Calculated properties

According to PBE+D3(BJ), a nanosheet of Bi2InSbTe6 (space group Cm, monoclinic) (N = 2 layers) has a cleavage energy of 0.46 J/m².

At the PBEsol level, Zr5CN4 (space group R-3m, rhombohedral) shows a density of states within about 0.4 eV of the Fermi level of 0.298 states/eV per atom.

At the HSE06 level, LiBiI4(110) surface (space group Imma, orthorhombic) (6.3 Å thin film) shows an ionization potential of 6.93 eV.

At the LDA level, Bi2Te2Se (space group R-3m, rhombohedral) shows a volume of 30.8 Å³ per atom.

According to PBE, zinc-blende indium(III) antimonide (space group F-43m, cubic) has a volume of 36.6 Å³ per atom. As measured, InSb (F-43m) has a volume of 33.98 Å³/atom (diffraction).

According to PBEsol, Co3CuAg2Sn2 (space group Pmm2) has a mean distance from Ag to its 12 nearest neighbours of 2.747 Å.

According to SevenNet-l3i5 (machine-learned potential), the (010) surface of PtPdGeSi (space group Pmc21) (12.3 Å film) has a surface energy of 1.51 J/m².

According to PBEsol, dhcp cobalt(0001) surface (13.9 Å thin film) has a surface energy of 2.57 J/m². When Co (phase not stated) is measured, the mean surface energy is 1.95 J/m² (at melting point).

According to MACE-MPA-0+D3(BJ) (machine-learned potential), W3MoS4Te2Se2 (space group Pm) has a volume of 20.0 Å³ per atom.

According to PBE, Ca4AsSbO(100) surface (space group I4mm, tetragonal) (11.4 Å thin film) (remark: doubtful: it includes the strain energy of another functional's geometry) has a surface energy of 0.83 J/m².

According to HSE06@PBE, a (10-10) thin film of GaN (gallium(III) nitride) (slab thickness of about 14 Å) has an electron affinity of 3.65 eV.

According to PBE, germanium-I(001) surface (H-terminated 5.7 Å slab) has an ionization potential of 5.09 eV.

According to PET-OMAD-S (machine-learned potential), ZrMoN2(11-20) surface (space group P-6m2, hexagonal) (7.4 Å thin film) has a surface energy of 1.81 J/m².

According to LDA, TaNbN(100) surface (space group P4/nmm, tetragonal) (6.2 Å thin film) (remark: doubtful: it includes the strain energy of another functional's geometry) has a surface energy of 2.82 J/m².

At the LDA level, a nanosheet of In3GaSe3S (space group Pm, monoclinic) (1L nanosheet) shows a calculated smallest direct gap of 1.584 eV.

At the PBEsol level, strontium substituting for barium in Ba2ZrTiO6 (space group Fm-3m, cubic) (substituted fraction x = 1/8) shows a lattice constant a of 8.131 Å, a mean distance from the doped site to its 12 nearest neighbours of 2.849 Å and a change in volume per atom of -0.554 %.

According to LDA+SOC, NbMo2ReS8 (space group Pmm2, orthorhombic) has a density of states within about 0.4 eV of the Fermi level of 0.398 states/eV per atom.

At the PBE+D3(BJ) level, a nanosheet of W2MoS5Se (space group Cm, monoclinic) (1L nanosheet) shows a cleavage energy of 0.55 J/m².

At the PBEsol level, Ba2PtAuAs2 (space group Amm2) shows a volume of 25.9 Å³ per atom.

According to r2SCAN, B2 RuTi(110) surface (17.2 Å thin film) has a density of states within about 0.2 eV of the Fermi level of 0.448 states/eV per atom.

According to PBE, BaSrHf6O12 (space group R3m) has a formation energy of -2.75 eV per atom.

According to HSE06@PBE, 6H-zinc(II) sulfide(10-10) surface (10.9 Å thin film) has a calculated smallest direct gap of 2.143 eV. In experiments on bulk ZnS (6H, P63mc), the band gap is 3.84 eV.

According to PBE, gallium substituting for zinc in B4 zinc(II) oxide (with 12.5% gallium) has a lattice constant a of 3.295 Å, a lattice constant c of 5.351 Å, a mean distance from the doped site to its 4 nearest neighbours of 1.925 Å and a change in volume per atom of 1.342 %.

According to PBEsol, indium substituting for germanium in LaMn2Ge2 (space group I4/mmm, tetragonal) (substituted fraction x = 1/10) has a density of states within about 0.4 eV of the Fermi level of 0.723 states/eV per atom, a spin polarisation near the Fermi level of -24.36 %, a net spin moment of the cell of 19.66 μB and a largest spin moment on one atom of 2.114 μB.

According to r2SCAN, a neutral Sc vacancy in ScCd3 (space group P63/mmc) (24-atom cell, Cd-rich) has a formation energy of 0.48 eV.

According to r2SCAN, I substituting for Te (site 2 of 2) in Zr2SSe2Te (space group P3m1) (1 in 8) (remark: doubtful: it includes the strain energy of another functional's geometry) has a substitution energy of -0.62 eV.

According to PBE, cubic spinel germanium(IV) nitride has a lattice constant a of 8.312 Å, a density of 6.337 g/cm³, a mean distance to the nearest neighbour of 1.945 Å and a mean distance from Ge to its 4 nearest neighbours of 1.981 Å. In the lab, it shows a = 8.213 Å (powder, X-ray diffraction) and a density of 6.57 g/cm³ (γ, spinel).

At the PBE level, Cs3ScV2O8 (space group P-3m1, trigonal) shows a formation energy of -2.55 eV per atom.

According to HSE06@PBE, zinc-blende BP (space group F-43m) has a calculated band gap of 2.00 eV. In the lab, it shows a band gap of 2.1 eV (indirect).

According to r2SCAN, TaNbC2(010) surface (space group C2/m, monoclinic) (4.7 Å thin film) has a work function of 4.04 eV.

At the PBE+D3(BJ) level, a nanosheet of SnSSe (space group Cm, monoclinic) (N = 2 layers) shows a hole mass (harmonic mean over directions) of 0.369 m_e.

At the r2SCAN level, a neutral Si vacancy (site 4 of 5) in Ge3Si5 (space group P3m1) (32-atom cell) shows a calculated widest gap near the Fermi level of 0.675 eV and a calculated gap between filled and empty levels of 0.675 eV.